Formula	Symmetry	Case	experiment	Method	Remark	Result
TiCo$_2$Al$_5$	I4/mmm	-	-	vdW-DF-cx	-	formation energy from the elements -0.51 eV/atom
PdNiInSn	P4mm	-1.2% uniaxial strain along [001]	-	GGA-PBEsol	-	cell volume per atom 17.2 Å3/atom
AuZn$_5$	P$\bar{6}$2m	-	-	PET-OMat-S (machine-learned potential)	-	cell volume per atom 15.3 Å3/atom
chalcopyrite CuInTe$_2$	-	-	formation enthalpy = -107.1 kJ/mol, or -0.2775 eV/atom	GGA-PBEsol	-	formation energy from the elements -0.22 eV/atom
C$_{10}$H$_4$O$_2$S$_4$	P$\bar{1}$	-	-	r²SCAN+D3(BJ)	-	formation energy from the elements -0.13 eV/atom
Ag$_2$HgSiSTe$_3$	Cm	-	-	SevenNet-0 (machine-learned potential)	-	softest optical mode frequency at q = 0 (negative if unstable) 18.41 cm-1
Sc2FeTl4Sn2	I4/mmm	-	-	PBEsol+SOC	-	total magnetic moment per atom 0.11 μB per atom
CoAg$_7$	Fm$\bar{3}$m	-	-	HSE12	not the ground state	DOS within ~0.2 eV of E$_F$ 0.252 states/eV per atom; electron spin polarization in an energy window around E$_F$ 0.78 %; largest on-site spin moment 2.089 μB
Sc$_3$RuGa$_3$Ge$_2$	P$\bar{6}$2m	-	-	MACE-MPA-0 (machine-learned potential)	-	bulk elastic modulus 97 GPa
LaHfAgN	Cmcm	-	-	SevenNet-l3i5 (machine-learned potential)	without LO-TO splitting	maximum zone-center phonon frequency (no LO-TO splitting) 425 cm-1
C$_4$N$_4$O$_4$Sn	P2$_1$/c	-	-	HSE06+D3(BJ)	-	calculated bandgap 5.69 eV
CoAg$_2$CuIn$_2$	P3m1	-	-	PBEsol+DMFT	-	largest long-lived d-shell local moment in the paramagnetic state 1.264 μB; maximum equal-time d-shell moment 1.683 μB; quasiparticle mass enhancement 3.582
Ni13CoIr2	P4/mmm	-	-	GGA-PBEsol	-	density ρ 11.37 g/cm^3; average nearest-neighbor distance ⟨d$_{NN}$⟩ 2.400 Å; a 5.833 Å; c 5.178 Å; mean radius of the first coordination shell around the nickel site 2.549 Å
V$_3$Mo$_2$Cr$_4$	P$\bar{3}$m1	-	-	r²SCAN	-	DOS within ~0.2 eV of E$_F$ 0.531 states/eV per atom
Bi$_2$ScS$_4$Cl	C2/m	-	-	GGA-PBEsol	-	cell volume per atom 22.2 Å3/atom
YPt$_2$Ge$_2$	P4/nmm	at 3 GPa	-	HSE	-	calculated bandgap 0.00 eV
KSbBr4	C2/m	-	-	r²SCAN+D3(BJ)	-	harmonic average of the effective mass of holes over crystal directions 0.948 m0; Hill-averaged shear modulus G$_H$ 7.52 GPa; Young's modulus E in the Hill approximation 19.04 GPa; Hill-averaged Poisson ratio 0.267
1T-TiS2	P-3m1	-	-	DFT-LDA	-	C$_{13}$ 18.82 GPa; C$_{33}$ 83.09 GPa; C$_{44}$ 29.56 GPa; Hill-averaged Poisson ratio 0.199
TiMnCo$_4$	F$\bar{4}$3m	-	-	DFT-LDA	-	DOS within ~0.2 eV of E$_F$ 1.297 states/eV per atom; electron spin polarization in an energy window around E$_F$ -26.68 %; largest on-site spin moment 2.963 μB; MCA energy (positive for easy-axis anisotropy) 0.000 meV atom⁻¹; K$_{MCA}$ (> 0 for an easy axis) 0.000 MJ/m³; orbital magnetic moment of the most magnetic element 0.037 μB
HfWO4	P4/nmm	-	-	DFT-LDA	-	DOS within ~0.4 eV of E$_F$ 0.700 states/eV per atom
Cu$_2$B$_2$S$_3$Se	Pc	-	-	HSE	-	calculated minimum direct energy gap 2.566 eV; 50th-percentile optical transition energy 6.653 eV
MgCN2	R-3m	-3% uniaxial strain along [0001]	unstrained MgCN2 (R-3m): a = 3.273, c = 14.128 Å (powder X-ray diffraction)	HSE	-	a 3.309 Å; c 13.67 Å; density ρ 2.473 g/cm^3; average nearest-neighbor distance ⟨d$_{NN}$⟩ 1.458 Å; shortest N nearest-neighbour distance 1.215 Å; longest N bond length in the first coordination shell 1.215 Å
YCu3P2	P-3m1	-	-	GGA-PBEsol	-	formation energy from the elements -0.63 eV/atom
Ru$_2$NiAl	Fm$\bar{3}$m	-	-	GGA-PBEsol	-	formation energy from the elements -0.15 eV/atom
Ca$_2$MgRhO$_6$	R$\bar{3}$	-3.6% biaxial (0001) strain at constant perpendicular cell length	-	PET-OMat-S (machine-learned potential)	not the ground state	strain-induced change in total energy 33.48 meV atom⁻¹; mean biaxial stress (tension positive) -13.84 GPa
MgZn$_5$S$_4$Se$_2$	P3m1	at 1 GPa	-	GGA-PBEsol	-	cell volume per atom 20.5 Å3/atom
KBe$_4$As$_2$P	C2/m	-	-	HSE	-	density ρ 3.199 g/cm^3; average nearest-neighbor distance ⟨d$_{NN}$⟩ 2.336 Å; a 6.480 Å; cell parameter along the b axis 3.739 Å; c 11.18 Å; conventional-cell β 101.1 deg
In3AlN2P2	Cm	on the lattice of In3AlN2As2	-	HSE	-	DOS within ~0.2 eV of E$_F$ 0.060 states/eV per atom
GeAs$_2$O$_7$	P6$_3$/m	-	-	SevenNet-0+D3(BJ) (machine-learned potential)	-	softest optical mode frequency at q = 0 (negative if unstable) -25.41 cm-1
LuIrAl	P$\bar{6}$2m	-	-	HISS	-	calculated bandgap 0.00 eV
Mo$_8$Ni	I4/mmm	-	-	BLYP	doubtful: it includes the strain energy of another functional's geometry	formation energy from the elements 0.12 eV/atom
FeGa$_2$Al$_6$	P$\bar{6}$2m	↑↑↓ spin order	-	PBEsol+SOC	-	DOS within ~0.4 eV of E$_F$ 0.340 states/eV per atom; largest on-site spin moment 0.469 μB; largest orbital moment magnitude on any atom 0.005 μB; total energy with respect to the ferromagnetically initialised state -2.948 meV per Fe atom